Task: estimate the HSE06 result for the (110) zincblende SiGe surface (H-capped slab of thickness 7.9 Å).
Answer: theoretical band gap 1.92 eV
Experimentally, Si0.5Ge0.5 (alloy, amorphous) has an optical gap of 1.45 eV (film, hydrogenated a-Si,Ge:H, about 50 at.% Ge, glow discharge, Tauc plot).

Q: What does HSE06@PBE give for orthorhombic barium hafnium sulfide [Pnma, no. 62]?
A: The theoretical band gap is 2.18 eV.

Q: What does HSE06@PBE give for the (100) β-gallium sesquioxide surface (17.9 Å thick film)?
A: The theoretical band gap is 3.96 eV.
Experiment gives bulk Ga2O3 (β, C2/m) an optical gap of 4.7 eV (single crystal, (100) face, UV transmission).

Task: estimate the HSE06@PBE result for the (11$\bar{2}$0) hexagonal cadmium monosulfide surface (4.2 Å thick film).
Answer: theoretical band gap 3.23 eV
Measurements on bulk CdS (greenockite, P63mc) find a band gap of 2.4 eV.

Task: estimate the HSE06@PBE result for the (001) cubic sodium hexafluorobismuthate surface [Fm$\bar{3}$m, no. 225] (4.3 Å thick film).
Answer: theoretical band gap 5.59 eV

Task: estimate the HSE06 result for the (010) orthorhombic GeSc$_{2}$SeTe$_{3}$ surface [Imm2, no. 44] (8.8 Å thick film).
Answer: theoretical band gap 1.23 eV

Task: estimate the rVV10 result for a 2D slab of orthorhombic SnGeSe$_{2}$ [Pmc2$_{1}$, no. 26] (2 layers thick).
Answer: theoretical band gap 0.81 eV

Task: estimate the PBEsol result for the (11$\bar{2}$0) trigonal ZrTiVN$_{3}$ surface [P3m1, no. 156] (7.6 Å thick film).
Answer: theoretical band gap 0.00 eV

Task: estimate the HSE06 result for the (010) surface of orthorhombic CsPbBr3 [Pnma] (9.1 Å film).
Answer: theoretical band gap 4.13 eV

Task: estimate the LDA result for the (110) orthorhombic CoNiSi$_{2}$ surface [Pmm2, no. 25] (6.5 Å thick film).
Answer: theoretical band gap 0.00 eV

Q: What does optB88-vdW give for the (100) surface of Ag2ZnSiSe4 [I-4] (9.0 Å film)?
A: The theoretical band gap is 1.27 eV.

Q: What does HSE06@PBE give for the (010) monoclinic lithium zinc orthogermanate surface [C2/m, no. 12] (5.8 Å thick film)?
A: The theoretical band gap is 4.46 eV.

Task: estimate the PBEsol result for Cd5ZnP2BiAs [Amm2].
Answer: theoretical band gap 0.00 eV

Q: What does PBEsol give for the (010) surface of Ni2Ge [Pnma] (3.8 Å film)?
A: The theoretical band gap is 0.00 eV.

Q: What does MS2 give for the (010) monoclinic Ga$_{3}$AlP$_{2}$As$_{2}$ surface [Cm, no. 8] (8.0 Å thick film)?
A: The theoretical band gap is 1.42 eV.

Task: estimate the PBE+D3 result for monoclinic InGa$_{3}$Al$_{2}$As$_{6}$ [Pm, no. 6].
Answer: theoretical band gap 0.58 eV

Q: What does r2SCAN give for the (001) surface of InGaS3 [C2/m] (21.0 Å film) (remark: doubtful: the gap is so narrow that the bands may be crossed or inverted)?
A: The theoretical band gap is 0.14 eV.
Experimentally, bulk InGaS3 (P61) has a band gap of 2.73 eV (imaging spectroscopic ellipsometry).

Task: estimate the LDA result for the (10$\bar{1}$1) rhombohedral OsPt$_{4}$ surface [R$\bar{3}$m, no. 166] (9.5 Å thick film).
Answer: theoretical band gap 0.00 eV

Q: What does PBEsol give for the (100) orthorhombic Al$_{2}$GaPAs$_{2}$ surface [Imm2, no. 44] (5.9 Å thick film)?
A: The theoretical band gap is 0.22 eV.

Task: estimate the HSE06@PBE result for tetragonal BaMoS$_{4}$ [I4$_{1}$/a, no. 88].
Answer: theoretical band gap 2.04 eV

Task: estimate the PBE result for a 2D slab of aluminium nitride.
Answer: theoretical band gap 2.89 eV

Task: estimate the LDA result for the (010) monoclinic SnGeSb$_{2}$Te$_{5}$ surface [Cm, no. 8] (12.4 Å thick film).
Answer: theoretical band gap 0.54 eV

Q: What does PBE give for the (100) orthorhombic In$_{3}$As$_{2}$Sb surface [Imm2, no. 44] (8.9 Å thick film)?
A: The theoretical band gap is 0.75 eV.

Task: estimate the HSE06 result for a 2D slab of alpha-germanium(II) selenide [Pnma, no. 62] (1-layer).
Answer: theoretical band gap 1.54 eV
Measurements on GeSe (Pnma) find a band gap of 1.26 eV (nanostructure, 4 layers, diffuse reflectance).

Q: What does BLYP give for the (11$\bar{2}$0) rhombohedral ScAlN$_{2}$ surface [R3m, no. 160] (8.2 Å thick film)?
A: The theoretical band gap is 1.80 eV.

Q: What does r2SCAN give for the (100) orthorhombic ZrPtGe$_{2}$ surface [Pmn2$_{1}$, no. 31] (6.1 Å thick film)?
A: The theoretical band gap is 0.00 eV.

Q: What does BLYP+D3 give for the (100) surface of ZnAs [Pbca] (8.6 Å film)?
A: The theoretical band gap is 0.70 eV.
As measured, bulk ZnAs (Pbca) has a band gap of 0.9 eV (diffuse reflectance).

Q: What does HSE06 give for rhombohedral Al$_{2}$AsBi [R3m, no. 160]?
A: The theoretical band gap is 0.41 eV.

Task: estimate the PBE result for the (100) monoclinic Te$_{5}$Se surface [C2, no. 5] (17.5 Å thick film).
Answer: theoretical band gap 0.34 eV

Task: estimate the PBE result for AuZnPt4 [Pm].
Answer: theoretical band gap 0.00 eV

Task: estimate the PBE result for a (010)-oriented film of HfNi (≈15-Å-thick layer).
Answer: theoretical band gap 0.00 eV

Q: What does revPBE+D3(BJ) give for a 2D slab of rhombohedral cadmium dichloride [R$\bar{3}$m, no. 166] (4 layers thick)?
A: The theoretical band gap is 3.74 eV.
In experiments on bulk CdCl2 (R-3m), the band gap is 6.4 eV (single crystal, near-normal-incidence reflectance).